Formula  Symmetry  Case  experiment  Method  Remark  Result
GaAlO3  Cm  +1% biaxial strain in the (100) plane  GaAlO3 (alloy, R-3c): band gap 6.45 eV (film, XPS energy-loss onset)  GGA-PBEsol  -  calculated smallest direct gap 3.217 eV
PdCo3Si4  R3  -  -  GGA-PBE  -  volume 11.7 Å³/atom
ScMn2AlAs  I4mm  using the GdMn2AlAs cell parameters  -  GGA-PBEsol  -  calculated band gap 0.00 eV
TiO2-II  Pbcn  -  TiO2 (Pbcn): optical gap 3.18 eV (nanostructure, roughly, taken as an indirect gap, at an unstated temperature, by EELS and diffuse reflectance, on a nanocrystalline powder)  GGA-PBE  -  calculated band gap 2.56 eV
SnCdSi2O6  C2/c  -  -  GGA-PBEsol  -  lowest optical phonon at the zone centre (negative if imaginary) 61.33 cm⁻¹; mean electronic relative permittivity 3.987; long-wavelength refractive index (mean over directions) 1.997
RuCoCuAl3  Amm2  uniaxially strained by -2.4% along [100]  -  GGA-PBE  -  longest distance from Cu to its first shell of neighbours 2.934 Å; mean transverse strain 0.868 %
NbMoS4  P-6m2  (0001) in-plane biaxial strain of +1%  -  PBE+D3(BJ)  -  density of states at the Fermi level 0.444 states/eV per atom; energy relative to the unstrained cell 2.848 meV/atom; mean in-plane stress, positive in tension 2.506 GPa
ScGe2SbS5  P3m1  -  -  GLLB-SC  -  hole mass (harmonic mean over directions) 0.686 m_e
MgRh6P4  P-6m2  (0001) in-plane biaxial strain of -1%  -  GGA-PBEsol  -  density of states within about 0.4 eV of the Fermi level 0.436 states/eV per atom; energy relative to the unstrained cell 2.854 meV/atom; mean in-plane stress, positive in tension -3.186 GPa
Ni5Al3  Cmmm  (001) in-plane biaxial strain of -2%  -  DFT-LDA  -  energy relative to the unstrained cell 9.441 meV/atom; mean in-plane stress, positive in tension -7.089 GPa
beta-indium monoselenide  -  -  -  LDA (VWN)  doubtful: it includes the strain energy of another functional's geometry  energy relative to the P-6m2 structure 1.65 meV/atom
Cs2TeCl6  Fm-3m  at 1 GPa  Cs2TeCl6 (J1_1 (K2PtCl6 type), Fm-3m) at ambient pressure: a = 10.45 Å; Cs2TeCl6 (cubic, Fm-3m) at ambient pressure: density 3.51 g/cm³  GGA-PBEsol  -  lattice constant a 10.17 Å; density 3.825 g/cm³; mean distance to the nearest neighbour 2.769 Å
Ti2PdNiSi4  Pm  at 3 GPa  -  GGA-PBEsol  -  longest distance from Si to its first shell of neighbours 2.876 Å; change in volume -1.891 %
SnWSe4  P2/m  -  -  rev-vdW-DF2  -  volume 24.0 Å³/atom
Ti3AlGe  Pm-3m  -  -  r2SCAN+SOC  -  density of states within about 0.2 eV of the Fermi level 0.883 states/eV per atom
W4S7Se  Pm  uniaxially strained by -0.5% along [010]  -  PBE+D3(BJ)  -  calculated band gap 0.85 eV
TiNi2Zn  Fm-3m  -  -  LAK  -  density of states within about 0.2 eV of the Fermi level 0.732 states/eV per atom; mean Fermi velocity 3.726 10⁵ m/s
Mg2Cu5  I4/mmm  -  -  GGA-PBE  -  formation energy -0.04 eV/atom
Pr2TiAlO6  R-3  -  -  LAK  -  largest spin moment on one atom 2.150 μB
Hg3S2Se  P-3m1  -  -  DFT-LDA  -  calculated band gap 0.00 eV
PtVGeSi  Pm  (001) in-plane biaxial strain of -3%  -  GGA-PBEsol  -  density of states within about 0.2 eV of the Fermi level 0.626 states/eV per atom; energy relative to the unstrained cell 22.20 meV/atom; mean in-plane stress, positive in tension -8.009 GPa
antiperovskite Ti3InN  -  uniaxially strained by +0.75% along [110]  -  r²SCAN  -  calculated band gap 0.00 eV
SnGeSeS3  P1  -  -  PET-MAD-S 1.6 (machine-learned potential)  -  volume 27.2 Å³/atom
Ga2AsCl  Pmn21  -  -  GGA-PBEsol  -  density of states within about 0.2 eV of the Fermi level 0.056 states/eV per atom